First-principles data

[HSE06] Y2PTe (11-20) surface (P6_3/mmc), d_slab = 8.1 Å: calculated bandgap = 0.00 eV
[HSE12s] Ba2HgAsSb (010) surface (P2_1/m), d_slab = 14.1 Å: calculated bandgap = 1.18 eV
[HSE06] V2AgGa (P2_1/m): calculated bandgap = 0.00 eV
[r2SCAN+D3(BJ)] magnesium pyrovanadate (110) surface (C2/m), d_slab = 10.1 Å: calculated bandgap = 3.25 eV
[LAK] Co2C (Pnnm): calculated bandgap = 0.00 eV
[HSE12s] Hf5Fe4Pd (110) surface (P4/mmm), d_slab = 8.7 Å: calculated bandgap = 0.00 eV
[PBEsol] ZnGeN2 (R3m): calculated bandgap = 0.00 eV [lab value: ZnGeN2 (Pna21): band gap 3.2 eV (powder, diffuse reflectance at room temperature)]
[r2SCAN] ordered Ba3Mo0.5W1.5O9 (R3): calculated bandgap = 3.41 eV
[HSE06] MgSc3In2, (110)-oriented film, about 8 Å thick, with thallium in place of the outermost indium: calculated bandgap = 0.00 eV
[r2SCAN+D4] Ga2S2Te (R-3m), nanosheet, number of layers: 1: calculated bandgap = 0.00 eV
[r2SCAN] Rh3Sn (P63/mmc), (10-10) surface, 4.8 Å film: calculated bandgap = 0.00 eV
[PBEsol] SrCuGaN (100) surface (P4/nmm), d_slab = 15.0 Å: calculated bandgap = 0.00 eV
[GW (G0W0 from r2SCAN)] NaLiWO4 (R3) (remark: doubtful: the k-mesh, or the interpolation on it, may be too coarse): calculated bandgap = 7.16 eV
[HSE12s] La5IrGa2 (Pbam): calculated bandgap = 0.00 eV
[HSE06] Ni3GeSi (P-6m2), (11-20) surface, 9.5 Å film: calculated bandgap = 0.00 eV
[HSE06] CsKO (001) surface (C2/m), d_slab = 6.8 Å: calculated bandgap = 1.48 eV
[r2SCAN] Ba2Rh2Zn (R-3m), (11-20) surface, 8.9 Å film: calculated bandgap = 0.00 eV
[HISS] K2TeBr4I2 (C2/m), (001) surface, 6.4 Å film: calculated bandgap = 2.94 eV
[HSE06] Y2CuAl3 (P3m1): calculated bandgap = 0.00 eV
[r2SCAN+rVV10+SOC] VWMo2Si8 (010) surface (Cmm2), d_slab = 3.9 Å: calculated bandgap = 0.00 eV
[GLLB-SC] GaB2N3 (Amm2): calculated bandgap = 5.99 eV
[HISS] Al2CS (110) surface (I-42d), d_slab = 10.6 Å: calculated bandgap = 2.55 eV
[PBE0] Th2NBiS (I-4m2): calculated bandgap = 0.88 eV
[HSEsol] ordered GaP0.5As0.5 (P2_1/m): calculated bandgap = 1.03 eV [lab value: GaP0.5As0.5 (alloy, F-43m): band gap 2.0 eV (300 K)]
[r2SCAN+SOC] MgAu2Sn (Fm-3m), (110) surface, 4.8 Å film: calculated bandgap = 0.00 eV
[HSE06] TiNb3 (Fm-3m): calculated bandgap = 0.00 eV
[HSE06] ZnIn5Ga4 (C2/m): calculated bandgap = 0.00 eV
[r2SCAN] HfZr5In6 (001) surface (Immm), d_slab = 13.2 Å: calculated bandgap = 0.00 eV
[r2SCAN-L] TiSn3S3Se5 (Pm): calculated bandgap = 0.42 eV
[r2SCAN] CuIrS2 (R-3m): calculated bandgap = 1.19 eV
[r2SCAN] CoAl3 (100) surface (P4_2/mnm), d_slab = 6.2 Å: calculated bandgap = 0.00 eV
[r2SCAN] Li2CuTaTe4 (P-42m): calculated bandgap = 1.60 eV